We ran MACE-MPA-0 (machine-learned potential) on Pb3Hg2Se5 (C2/m) (remark: without LO-TO splitting) and found that its maximum zone-center phonon frequency (no LO-TO splitting) is 134 cm^-1. When ScBi2GaO6 (R-3) is calculated with GGA-PBEsol, the a-axis length is 5.674 Å, the cell parameter along the c axis is 13.56 Å, the ρ_calc is 8.283 g/cm^3, the ⟨dNN⟩ is 2.082 Å, the shortest O–neighbor distance in the first coordination shell is 1.990 Å and the longest O–neighbour distance in the first coordination sphere is 2.102 Å. When Co2NiCu2 (Immm) is calculated with GGA-PBEsol, the a-axis length is 2.478 Å, the lattice constant b is 3.492 Å, the cell parameter along the c axis is 12.40 Å, the ρ_calc is 9.400 g/cm^3 and the ⟨dNN⟩ is 2.446 Å. When HfSi3O8 (Fmm2) (P = 3 GPa) is calculated with GGA-PBE, the calculated direct gap Eg,dir is 4.923 eV. When NiAsSe (P213) (at 16 GPa) is calculated with GGA-PBE, the volume per atom is 15.0 Å^3/atom. In the lab, NiAsSe (P213) at ambient pressure shows a volume of 16.66 Å³/atom (diffraction). We ran PET-OMat-S (machine-learned potential) on FeNiB (Ima2) (P = 16 GPa) and found that its volume per atom is 8.4 Å^3/atom. When PrCo4P12 (Im-3) is calculated with GGA-PBE, the formation enthalpy is -0.56 eV atom⁻¹. We ran HSE06@PBE on HZO (P21/m) and found that its calculated direct gap Eg,dir is 6.310 eV. When AgAlW2O8 (C2/c) is calculated with GGA-PBEsol, the conduction-band effective mass is 2.39 m₀. When Ti4C3 (R-3m) (+1.5% biaxial strain in the (10-10) plane) is calculated with PET-OMAD-S (machine-learned potential), the E(ε) − E(0) is 3.117 meV atom⁻¹ and the average in-plane stress (tensile positive) is 2.601 GPa. We ran mBJ on YLuTa2O8 (C2) (uniaxially strained by +3% along [010]) and found that its calculated direct gap Eg,dir is 5.490 eV. We ran r²SCAN on BiFeO3 (R3c) (-1% biaxial strain in the (0001) plane) (remark: not the ground state) and found that its calculated bandgap is 0.00 eV. When In2GaAl2Sb5 (Cm) (ε_biax = -4.5% in the (001) plane) is calculated with optB88-vdW, the calculated bandgap is 0.16 eV. When CdSnS2 (R3m) is calculated with r²SCAN+rVV10, the reciprocal of the direction-averaged inverse hole effective mass is 0.493 m₀. We ran rev-vdW-DF2 on MgGa2H8 (P-3m1) and found that its reciprocal of the direction-averaged inverse hole effective mass is 1.253 m₀. We ran LDA on YScAlN3 (P3m1) and found that its calculated bandgap is 0.15 eV. When wurtzite InSb (P63mc) is calculated with GGA-PBE (remark: doubtful), the shear modulus (VRH average) is 18.40 GPa, the Young's modulus E in the Hill approximation is 47.51 GPa, the second-order elastic constant C11 is 63.81 GPa, the second-order elastic constant C12 is 29.78 GPa, the second-order elastic constant C13 is 18.91 GPa and the second-order elastic constant C33 is 77.82 GPa. Experiment gives InSb (F-43m) a shear modulus of 23 GPa (isotropic average). Experiment gives InSb (zincblende, F-43m) a Young's modulus of 61.9 GPa (isotropic polycrystal average). When Ni2AgCu3 (Pm) is calculated with GGA-PBEsol, the volume per atom is 11.9 Å^3/atom. We ran GGA-PBEsol on HfTaNbN3 (P21/m) (uniaxially strained by -2.4% along [100]) and found that its longest Ta–neighbour distance in the first coordination sphere is 2.221 Å and its mean transverse strain ε_trans is 0.732 %. When B2NAs (P-6m2) (on the lattice of B2NP) is calculated with vdW-DF-C09, the electronic density of states near the Fermi level (within about 0.2 eV) is 0.013 states/eV per atom. We ran PET-OMat-S (machine-learned potential) on In2Al3Bi5 (R3m) (remark: without LO-TO splitting) and found that its maximum zone-center phonon frequency (no LO-TO splitting) is 271 cm^-1. We ran vdW-DF-C09 on W3Fe (R-3m) and found that its electronic density of states near the Fermi level (within about 0.2 eV) is 0.778 states/eV per atom, its Fermi velocity averaged over the Fermi surface is 4.618 10⁵ m/s, its spin polarization near the Fermi level is 28.92 % and its largest local spin magnetic moment μ_spin is 2.101 μ_B. We ran GGA-PBE on SnPtS4 (P2/m) and found that its conduction-band effective mass is 0.58 m₀. We ran r²SCAN on InAl5N5Sb (P3m1) (ε_biax = +2% in the (0001) plane) and found that its volume per atom is 14.5 Å^3/atom.